First-principles data

According to DFT (r2SCAN), Mg2HfSn(SO4)6 (R3) has a formation energy of -1.92 eV per atom. According to DFT (r2SCAN), tetragonal Ba2O5Ti2 (P4/mmm) has a volume of 14.4 Å³ per atom. According to hybrid DFT (HSE06), triclinic Ag16B8In8OS31 (P1) has a formation energy of -0.46 eV per atom. At the DFT (r2SCAN) level, cubic HgIn2O4 (Fd-3m) shows a theoretical band gap of 0.68 eV. According to DFT (r2SCAN), a (210)-oriented surface of cubic CoIrV6 (Pm-3) has a surface energy of 3.10 J/m². According to DFT (r2SCAN), a (131)-oriented surface of orthorhombic Pd3Pt2Sb (Cmmm) has a work function of 5.08 eV. At the DFT (r2SCAN) level, tetragonal Ir4Ru (I4/m) shows a density of 20.57 g/cm³, an energy above competing phases of 4 meV/atom, a cohesive energy of 6.97 eV/atom and a states at Fermi level of 0.83 per eV per atom. According to DFT (r2SCAN), tetragonal Cr3Ga2Mn (P4/mmm) has a largest atomic moment of 3.54 μB, a magnetisation of 0.97 T and a size of the spin polarisation at Fermi level of 23 %. According to DFT (r2SCAN), Ca3Al2O6 (P21) has a theoretical band gap of 4.81 eV. According to hybrid DFT (HSE06), Cs2ZnTe2 (Ibam) has a theoretical least direct gap of 2.98 eV and a theoretical band gap with spin-orbit coupling of 2.70 eV. According to DFT (r2SCAN), the (11-21) surface of GdNi5 (P6/mmm) has a surface energy of 2.02 J/m². According to hybrid DFT (HSE06), SrPdF4 (I4/mcm) has a net magnetic moment of 0.00 μB per atom. At the r2SCAN+rVV10 level, a (211)-oriented surface of tetragonal CsI5Pb2 (I4/mcm) shows a surface energy of 0.26 J/m². At the band alignment in G0W0 (on r2SCAN's bands) level, the (0001) surface of Sr2Bi2Te5 (P-3m1) shows an ionisation energy by G0W0 of 5.83 eV, an electron affinity by G0W0 of 4.74 eV, a barrier for holes from silicon by G0W0 at the most stable face of -0.10 eV, a limiting barrier from silicon by G0W0 of -0.12 eV and a barrier for electrons from silicon by G0W0 at the most stable face of -0.12 eV. At the DFT (r2SCAN) level, Pr3ScCo8As8 (P4/mmm) shows a density of 7.83 g/cm³, an energy above competing phases of 90 meV/atom and a states at Fermi level of 0.41 per eV per atom. According to DFT-PBEsol, orthorhombic BiSc3Te2 (Cmcm) has a volume of 25.4 Å³ per atom. At the DFT (r2SCAN) level, monoclinic BNaO3Sr (P21/c) shows a shear modulus of 40 GPa and a Young's modulus of 104 GPa. According to a search for surface states (r2SCAN), γ-orthorhombic B (remark: may differ on a face or cut of like energy) has a theoretical reach of empty surface states into the gap of 0.66 eV, a theoretical reach of filled surface states into the gap of 0.29 eV and a theoretical part of the gap that surface states fill of 0.95 eV. At the HSEsol level, orthorhombic N2SnZn (Pna21) shows a formation energy of -0.07 eV per atom. According to r2SCAN+rVV10, TlScF6 (R-3) has a net magnetic moment of 0.00 μB per atom. According to DFT (r2SCAN), the (10-12) surface of Hf2Rh3Cd (P-3m1) has a surface energy of 1.71 J/m². According to the study of a defect (r2SCAN, along one configuration coordinate), Al_Si in orthorhombic O2Si (Ibam) has a width of the defect's emission band at half its height, at 300 K of 0.87 eV and a defect's Huang-Rhys factor of 15.4. At the DFT (LDA) level, rhombohedral Bi2InTe4 (R-3m) shows a volume of 31.3 Å³ per atom. According to DFT (r2SCAN), cubic Au16MoY15 (Fm-3m) has a largest atomic moment of 2.89 μB, a magnetisation of 0.04 T, a size of the spin polarisation at Fermi level of 7 % and a lead of parallel spins over the best other order of 6 meV per magnetic atom. According to DFT (r2SCAN), orthorhombic Li2MgSe4Si (Pmn21) has a density of 3.36 g/cm³, an energy above competing phases of -1 meV/atom and a cohesive energy of 3.60 eV/atom. According to r2SCAN+rVV10, orthorhombic Ba2Nb2O10Te (Pbca) has a bulk modulus of 87 GPa. At the r2SCAN+rVV10 level, a (001)-oriented surface of Ruddlesden-Popper Ba2O4Zr shows a surface energy of 0.74 J/m². At the DFT (r2SCAN) level, Mg6FeO8 (Fm-3m) shows a net magnetic moment of 0.27 μB per atom. According to r2SCAN+rVV10, a (100)-oriented surface of orthorhombic AsErSe (Pnma) has a surface energy of 0.59 J/m². According to DFT (r2SCAN), anti-Th3P4-type La4Sb3 has a formation energy of -1.33 eV per atom. In the lab, it shows a formation enthalpy of -832.1 kJ/mol, or -1.232 eV/atom (300 K, direct-reaction isoperibol calorimetry). According to r2SCAN+rVV10, monoclinic AlPt6Tb2 (C2/m) has an elongation of the equilibrium shape of 1.02, a flatness of the equilibrium shape of 1.513, a share of the equilibrium shape on its main form of face of 32 %, a mean surface energy of the equilibrium shape of 1.77 J/m², a formation energy of a 5 nm particle of -0.900 eV per atom and a sphericity of the equilibrium shape of 0.92. At the r2SCANh level, triclinic As12Be8P4Sn7Zr (P1) shows a volume of 21.6 Å³ per atom.